Computed values

Within HSE06+D3, Y2SSe2 (R-3m) (remark: without LO-TO splitting) is found to have a highest optical phonon frequency at Γ of 266 cm-1.

Ba2GeO4 (#139) (uniaxially strained by +2% along [001], zero transverse strain) was studied in HISS (remark: without LO-TO splitting), where its highest optical phonon frequency at Γ equals 554 cm-1.

SrPbO3 (C2/m) was studied in r²SCAN (remark: without LO-TO splitting), where its highest optical phonon frequency at Γ equals 601 cm-1.

Within PBEsol, ordered In2S0.5Se0.5 (#12) (biaxially strained by +2% in the (001) plane) (remark: without LO-TO splitting) is found to have a highest optical phonon frequency at Γ of 182 cm-1.

Rb2MnCl4Br2 (#139) was studied in PBEsol (remark: without LO-TO splitting), where its highest optical phonon frequency at Γ equals 342 cm-1.

Within PBEsol, Bi2Sn3Sb6 (#160) (remark: without LO-TO splitting) is found to have a highest optical phonon frequency at Γ of 140 cm-1.

CdLaZnIn2 (#119) was studied in PBEsol (remark: without LO-TO splitting), where its highest optical phonon frequency at Γ equals 189 cm-1.

LuSi2TaO8 (#82) was studied in r²SCAN (remark: without LO-TO splitting), where its highest optical phonon frequency at Γ equals 889 cm-1.

Within rVV10, H4NBr phase III (uniaxially strained by +1.5% along [100], zero transverse strain) (remark: without LO-TO splitting) is found to have a highest optical phonon frequency at Γ of 3137 cm-1. As measured, unstrained H4NBr (phase II, disordered cubic (CsCl type), P-43m) has a highest zone-centre phonon of 3135 cm⁻¹ (single crystal, 300 K, F2 N-H stretch (nu3), highest Raman-active fundamental, Raman scattering).

Within HSE06+D3(BJ), C6H4ClNO2 (P1) (remark: without LO-TO splitting) is found to have a highest optical phonon frequency at Γ of 3249 cm-1.

In3Al2N2P3 (R3m) (+1.2% uniaxial strain along [1-100]) was studied in PET-OMAD-S (machine-learned potential) (remark: without LO-TO splitting), where its highest optical phonon frequency at Γ equals 689 cm-1.

Within GAM, CrPb4 (#229) (remark: not the ground state; without LO-TO splitting) is found to have a highest optical phonon frequency at Γ of 151 cm-1.

Within LDA+U, SrTiF6 (R-3m) (remark: without LO-TO splitting) is found to have a highest optical phonon frequency at Γ of 633 cm-1.

ordered In0.8Al0.2N (#160) was studied in PBEsol (remark: without LO-TO splitting), where its highest optical phonon frequency at Γ equals 736 cm-1.

Within MACE-MPA-0 (machine-learned potential), KLuO2 (P63/mmc) (+6.75% shear strain between [1-100] and [11-20]) (remark: without LO-TO splitting) is found to have a highest optical phonon frequency at Γ of 519 cm-1.

Within PBEsol, CaInO2Cl (#12) (remark: without LO-TO splitting) is found to have a highest optical phonon frequency at Γ of 575 cm-1.

Within r²SCAN, Lu2Sc2InN5 (#160) (remark: without LO-TO splitting) is found to have a highest optical phonon frequency at Γ of 626 cm-1.

Within SevenNet-l3i5 (machine-learned potential), LiTiNO (#59) (remark: without LO-TO splitting) is found to have a highest optical phonon frequency at Γ of 630 cm-1.

InGaAlBP4 (I-4) was studied in r²SCAN (remark: without LO-TO splitting), where its highest optical phonon frequency at Γ equals 610 cm-1.

Within LC-ωPBE, Ca2TlIO6 (#146) (remark: without LO-TO splitting) is found to have a highest optical phonon frequency at Γ of 769 cm-1.

Zn2Sn2As3Sb (#5) was studied in r²SCAN (remark: without LO-TO splitting), where its highest optical phonon frequency at Γ equals 231 cm-1.

Within PBEsol, RuZn6 (#225) (remark: without LO-TO splitting) is found to have a highest optical phonon frequency at Γ of 261 cm-1.

Sn4Te5 (#87) was studied in HSE06 (remark: without LO-TO splitting), where its highest optical phonon frequency at Γ equals 124 cm-1.

Within PBEsol, MgCuInSn (#156) (remark: without LO-TO splitting) is found to have a highest optical phonon frequency at Γ of 223 cm-1.

Within r²SCAN, AuAl (P6/mmm) (remark: without LO-TO splitting) is found to have a highest optical phonon frequency at Γ of 314 cm-1.

IrAl2 (#71) was studied in PBEsol (remark: without LO-TO splitting), where its highest optical phonon frequency at Γ equals 446 cm-1.

Within LDA, YAlO2S (#99) (fixed BiAlO2S cell) (remark: without LO-TO splitting) is found to have a highest optical phonon frequency at Γ of 574 cm-1.

Within rev-vdW-DF2, SiP (#166) (at a pressure of 4.5 GPa) (remark: without LO-TO splitting) is found to have a highest optical phonon frequency at Γ of 558 cm-1. Measurements on SiP (Cmc21) at ambient pressure find a highest zone-centre phonon of 554 cm⁻¹ (polarised Raman).

Within r²SCAN, Ba2BeN2 (I4/mmm) (+0.75% uniaxial strain along [100]) (remark: without LO-TO splitting) is found to have a highest optical phonon frequency at Γ of 1191 cm-1.

RbSnAs (#160) was studied in PET-MAD-S 1.6 (machine-learned potential) (remark: without LO-TO splitting), where its highest optical phonon frequency at Γ equals 206 cm-1.

Within r2SCAN+D3(BJ), rhombohedral Bi2Se3 (#166) (uniaxially strained by +2.4% along [11-20], zero transverse strain) (remark: without LO-TO splitting) is found to have a highest optical phonon frequency at Γ of 178 cm-1. Experimentally, unstrained Bi2Se3 (R-3m) has a highest zone-centre phonon of 177.7 cm⁻¹ (4 K, Raman scattering).

Within r²SCAN, MgHg2SSe2 (#36) (remark: without LO-TO splitting) is found to have a highest optical phonon frequency at Γ of 351 cm-1.